compound; space group; case; expt.; functional; remark; result
USbTe; P4/nmm; -; saturation moment per atom = 0.6433 μB (2 K, vibrating-sample magnetometry); DFT-PBEsol; -; net magnetic moment 0.84 μB per atom
CsBi2Br7; No. 2; neutral Br self-interstitial (Br_i), 40-atom host supercell, chemical potentials taken from the elemental phases; -; hybrid DFT (HSE06); -; formation energy 0.97 eV
Cr4VTe8; No. 164; As at the Te position (As_Te) (4-fold site), 1 of 16 replaced; -; SevenNet-l3i5 (machine-learned potential); -; substitution energy 0.24 eV
(010) ZrNbSi surface; No. 62; 3.6 Å thick film; -; DFT (r2SCAN); -; surface energy 2.29 J/m²
PdNi5; P-3m1; (10-10) surface, 11.0 Å film; -; r2SCAN+rVV10; -; work function 4.73 eV
Ge3Sb2Se2Te4; Cm; neutral Ge vacancy (site 1 of 3), 33-atom cell, from the pure elements; -; r2SCAN+rVV10; -; formation energy 0.47 eV
(110) MgZn2O3 surface; No. 20; 8.6 Å thick film; MgZn2O3 (alloy, P63mc): band gap = 3.99 eV (film, optical transmission); hybrid DFT (HSE06); -; calculated smallest direct gap 2.938 eV
(10-10) Zr6CN2 surface; No. 162; 19.6 Å thick film; -; SOGGA; -; density of states within about 0.2 eV of the Fermi level 0.988 states/eV per atom
ordered Hf3.5Zr0.5FeNiAs2; No. 8; -; -; PET-OMat-S (machine-learned potential); -; formation energy -0.73 eV per atom
CdZn5SSe5; No. 156; Ga at the Zn position (Ga_Zn) (site 1 of 5), 1 of 15 replaced; -; DFT (r2SCAN); doubtful: the moment doesn't fit the electron count, so bands are partly filled on this k-mesh; "net spin moment of the cell 0.875 μB; largest spin moment on one atom 0.224 μB"
ordered BaZr0.5Ti0.5O3; No. 99; -; BaZr0.5Ti0.5O3 (alloy, Pm-3m): band gap = 3.3 eV (diffuse reflectance); vdW-DF; -; "calculated widest gap near the Fermi level 2.426 eV; calculated gap between filled and empty levels 2.426 eV"
Si3CN4; No. 6; -; -; RPA@r2SCAN; -; formation energy -0.39 eV per atom